- InAl2As3 in P3m1: DFT-PBE lattice parameter a 4.155 Å, c-axis length 10.20 Å, ρ 4.287 g/cc, average nearest-neighbor distance 2.507 Å, min. internuclear distance 2.469 Å
- BaSrTiSnO6(100) surface in I-4, 5.7 Å film: DFT-PBEsol conduction band minimum below the vacuum level 2.15 eV
- MoPt3SSe4Te3 in Pm: MACE-MPA-0 (machine-learned potential) (remark: doubtful: it includes the strain energy of another functional's geometry) formation energy -0.15 eV atom⁻¹
- ordered Ge0.75Si0.25O2 in P2/m, point defect N(O) (site 3 of 4), 3.12% N: DFT-PBEsol total spin moment ms of the cell 1 Bohr magnetons, max. atomic spin moment ms 0.529 Bohr magnetons
- TaNbMo4P6 in Cm, point defect Sb(P) (site 2 of 3), 1 in 12: DFT-r2SCAN energy of substitution 2.65 eV
- ordered Mg5Al0.5In1.5 in Cm: DFT-r2SCAN (remark: doubtful: it includes the strain energy of another functional's geometry) ΔH_mix relative to Mg5In2 (C2/m) and Mg5Al2 (C2/m) -0.095 meV/atom
- ordered Sn0.1Ge0.9 in R3m, point defect Al(Sn), 1 in 4: DFT-PBE (remark: doubtful: it includes the strain energy of another functional's geometry) energy of substitution -0.21 eV
- Ta2Nb2C3N in P3m1: TPSS (remark: doubtful: it includes the strain energy of another functional's geometry) ΔH_mix relative to TaNbN2 (P-6m2) and TaNbC2 (P-6m2) -14.97 meV/atom
- BiSbSe2Te in R-3m, 2D sheet, 3 layers: HSE06@PBE calculated VBM–CBM gap 0.79 eV; vs experiment: bulk BiSbSe2Te (alloy, R-3m): band gap = 0.26 eV (5 K, onset of infrared transmittance)
- InAlO3(11-20) surface in R3m, 6.6 Å film: MACE-MPA-0 (machine-learned potential) surface energy per unit area 1.10 J/m^2
- KCo2In9 in P6/mmm, neutral In vacancy (2-fold site), 24-atom cell, from the pure elements: PET-OMat-S (machine-learned potential) E_f 1.30 eV
- Si5C3 in Pm: DFT-PBEsol density of states within about 0.4 eV of the Fermi energy 0.145 states/eV per atom
- PaSO in F-43m, (110) surface, 10.5 Å film: DFT-r2SCAN density of states within about 0.2 eV of the Fermi energy 1.685 states/eV per atom
- CsHg2 in Fd-3m, neutral point defect V(Cs), 24-atom cell, Hg-rich: DFT-PBE E_f -0.41 eV
- sulvanite-type copper tantalum sulfide, point defect As(S), 12.5% As: DFT-r2SCAN lattice parameter a 5.512 Å, mean dopant-site bond length (CN = 4) 2.447 Å, relative change in volume per atom 0.943 %
- ordered Ga0.5Al0.5 in C2/m, neutral point defect V(Al), 36-atom cell: DFT-PBEsol mean radial shift ⟨Δr⟩ of the defect's first neighbours (negative if inward) -0.073 Å, maximum host-atom displacement Δr_max 0.163 Å
- Zr4S2Se3Te3 in P3m1, neutral point defect V(Se) (site 3 of 3), 48-atom cell: DFT-r2SCAN (remark: doubtful) total spin moment ms of the cell 0.185 Bohr magnetons, max. atomic spin moment ms 0.010 Bohr magnetons
- ordered Si0.375Ge0.625 in P-43m: DFT-PBE bulk modulus B0 70 GPa
- CuAlSSe in Cm, neutral point defect V(S), under -2.25% of biaxial strain in the (11-20) plane (on the ordered crystal's own axes), 36-atom cell: DFT-PBE mean radial shift ⟨Δr⟩ of the defect's first neighbours (negative if inward) -0.603 Å, maximum host-atom displacement Δr_max 0.659 Å
- ordered Si0.5Ge0.5 in Pm, neutral point defect V(Ge) (site 1 of 8), 32-atom cell, Si-rich: vdW-DF2 (remark: doubtful: it includes the strain energy of another functional's geometry) E_f 1.87 eV
- ordered In0.75Al0.25P(010) surface in Cm, 6.2 Å film: HSE06@PBE calculated VBM–CBM gap 1.33 eV; vs experiment: In0.75Al0.25P (alloy, P63mc): band gap = 2.05 eV (nanostructure, 300 K, cathodoluminescence)
- Mg3CdHgSSe4 in Pm: DFT-PBEsol hole effective mass (harmonic mean over directions) 0.262 m_0, ΔH_mix relative to Cd4HgSSe4 (R3m) and Mg4HgSSe4 (R3m) 2.007 meV/atom
- ordered Mg0.5Zn0.5O in Cm: HSE03 calculated VBM–CBM gap 3.52 eV; vs experiment: Mg0.5Zn0.5O (alloy): band gap = 4.5 eV (film)
- GaAlO3(11-20) surface in R3c, 7.3 Å film: PBE+D3(BJ) ionisation energy 7.06 eV